Calculated properties

With PBEsol, we obtain for delafossite copper aluminum oxide [R-3m] (uniaxially strained by +2% along [0001], zero transverse strain) (remark: doubtful: two programs disagree under PBEsol) a direction-averaged hole mass m$_h$ (harmonic mean) of 1.840 m₀. Measurements on unstrained CuAlO2 (delafossite 3R, R-3m) find a hole mass of 0.9 m_e (single crystal, in the basal plane, 300 K, ARPES).
Calculations on C$_{20}$H$_{12}$As$_4$S$_4$ [C2/c] with vdW-DF2 (remark: doubtful) yield a direction-averaged hole mass m$_h$ (harmonic mean) of 3.799 m₀.
With r²SCAN, we obtain for BaZrV2O8 [P-3m1] (remark: doubtful) a direction-averaged hole mass m$_h$ (harmonic mean) of 2.111 m₀.
With PBEsol, we obtain for Cd4SSe2Te [I-42m] a direction-averaged hole mass m$_h$ (harmonic mean) of 0.167 m₀, a G$_H$ of 15.45 GPa, a Hill Young's modulus E$_H$ of 42.13 GPa, an elastic stiffness c11 of 63.44 GPa and an elastic stiffness c12 of 45.35 GPa.
Calculations on PdS$_6$Br$_2$ [P-1] (under uniaxial strain of +0.5% in the [001] direction) with LDA yield a direction-averaged hole mass m$_h$ (harmonic mean) of 1.306 m₀.
With PBEsol, we obtain for BaSrZr$_2$O$_6$ [Amm2] ((100)-plane biaxial strain: -1%) (remark: doubtful: the result may have an error that comes from the set-up or the analysis) a direction-averaged hole mass m$_h$ (harmonic mean) of 1.367 m₀.
With mTASK, we obtain for LaAlSiO [P6$_3$mc] (P = 5 GPa) a direction-averaged hole mass m$_h$ (harmonic mean) of 0.776 m₀.
With rev-vdW-DF2, we obtain for BTe [Fmm2] ([010]–[100] shear strain: +3.38%) (remark: doubtful) a direction-averaged hole mass m$_h$ (harmonic mean) of 0.285 m₀.
With rev-vdW-DF2, we obtain for silver tricyanomethanide [Ima2] (P = 2 GPa) (remark: doubtful) a direction-averaged hole mass m$_h$ (harmonic mean) of 2.413 m₀.
Calculations on Ga$_2$Al$_4$Sb$_5$As [Cm] with PBEsol yield a direction-averaged hole mass m$_h$ (harmonic mean) of 0.135 m₀.
With LDA, we obtain for C$_{12}$H$_8$N$_2$Se$_4$ [P-1] a direction-averaged hole mass m$_h$ (harmonic mean) of 1.528 m₀.
Calculations on double perovskite Ba$_2$YSbO$_6$ with mBJ (remark: doubtful) yield a direction-averaged hole mass m$_h$ (harmonic mean) of 1.701 m₀.
Calculations on SbTlF$_6$ [R-3] with r²SCAN (remark: doubtful) yield a direction-averaged hole mass m$_h$ (harmonic mean) of 8.125 m₀.
Calculations on SrBi$_2$SnO$_6$ [R3] with r²SCAN (remark: doubtful) yield a direction-averaged hole mass m$_h$ (harmonic mean) of 8.668 m₀.
Calculations on GaAlTe2 [P-6m2] with r2SCAN+rVV10 yield a direction-averaged hole mass m$_h$ (harmonic mean) of 0.306 m₀.
Calculations on Ca$_3$Sn$_2$O$_7$ [I4/mmm] with OFR2 yield a direction-averaged hole mass m$_h$ (harmonic mean) of 1.212 m₀.